First-principles data

| Compound | Symmetry | expt. | Functional | Remark | Heat of formation [eV per atom] |
|---|---|---|---|---|---|
| Rh$_2$TiSn | I4/mmm | - | PET-OMat (a learned potential that was trained on PBE), at its own relaxed structure and not DFT's | - | -0.72 |
| wurtzite magnesium telluride | P6$_3$mc | formation enthalpy = -209.2 kJ/mol, or -1.084 eV/atom (wurtzite, 298 K) | HSE06+D3 | - | -0.97 |
| perovskite lanthanum rhodium oxide | - | - | vdW-DF-cx | - | -2.27 |
| strontium acetylide-I | - | formation enthalpy = -18 kcal/mol (298 K) | PBE | - | 0.02 |
| cubic silver orthomolybdate | - | formation enthalpy = -840.9 kJ/mol, or -1.245 eV per atom | PBE+D3 | D3 may have made this false | -1.16 |
| NaCl-type gadolinium monoarsenide | - | formation enthalpy = -74.4 kcal/mol (NaCl structure) | HSE06 | - | -1.70 |
| Cr$_5$B$_3$ | I4/mcm | formation enthalpy = -248.9 kJ/mol (tetragonal, 298 K) | BEEF-vdW | - | -0.40 |
| Cs$_2$Hg$_3$I$_8$ | Cm | - | vdW-DF3-opt2 | - | -0.68 |
| indium monoiodide (InI) | Cmcm | formation enthalpy = -116.3 kJ/mol (298 K) | r2SCAN+D3 | - | -0.53 |
| beta-trigermanium tetranitride | - | Ge3N4 (phase not stated): formation enthalpy = -61.9 kJ/mol (298 K) | HSE06 | - | -0.10 |
| orthorhombic SrPbO3 | Pnma | formation enthalpy = -949.4 kJ/mol (powder, 298.15 K, isoperibol solution calorimetry in 6M HCl) | r2SCAN | - | -1.93 |
| strontium pyroniobate (Sr$_2$Nb$_2$O$_7$) | Cmc2$_1$ | - | BLYP | - | -3.10 |
| zinc-blende CdSe | F-43m | CdSe (α (hexagonal), P63mc): formation enthalpy = -136 kJ/mol, or -0.705 eV/atom (298 K) | r2SCAN0 | - | -0.86 |
| Zr$_3$Al | Pm$\bar{3}$m | - | PBE | - | -0.30 |
| ScOs$_2$ | P6$_3$/mmc | - | PBE+D3 | - | -0.37 |
| La2Zr2O7 | Fd-3m | formation enthalpy = -4102 kJ/mol (powder, 298 K, high-temperature oxide melt drop solution calorimetry) | r2SCAN+rVV10 | - | -3.85 |
| BaMn2Sb2 | I4/mmm | - | rev-vdW-DF2 | - | -0.41 |
| cubic boron antimonide | - | - | vdW-DF3-opt2 | - | 0.38 |
| LiMgPO4 | Pnma | - | BLYP | - | -2.62 |
| CdI2-type MgI2 | P-3m1 | formation enthalpy = -364 kJ/mol, or -1.26 eV/atom (trigonal) | vdW-DF2 | - | -1.11 |
| dineodymium tritelluride (Nd$_2$Te$_3$) | Pnma | Nd2Te3 (phase not stated): formation enthalpy = -190 kcal/mol (298 K) | PBEsol | - | -1.47 |
| chalcopyrite cadmium germanium diarsenide | - | formation enthalpy = -64.8 kJ/mol | revTPSS | - | -0.04 |
| alpha-MgH2 | P42/mnm | formation enthalpy = -74.5 kJ/mol, or -0.257 eV/atom (rutile type, 298 K) | AM05 | - | -0.13 |
| rutile-type ruthenia | - | formation enthalpy = -305.1 kJ/mol, or -1.054 eV/atom (298 K, Kubaschewski thermochemical tables) | r2SCAN+D4 | - | -1.23 |